Crystal, Case, experimental value, Functional, Atomic volume [Å3/atom]
33R-silicon carbide, at p = 4 GPa, SiC (P3m1) at ambient pressure: volume = 10.34 Å³/atom (diffraction), PET-OMAD-S (machine-learned potential), 10.2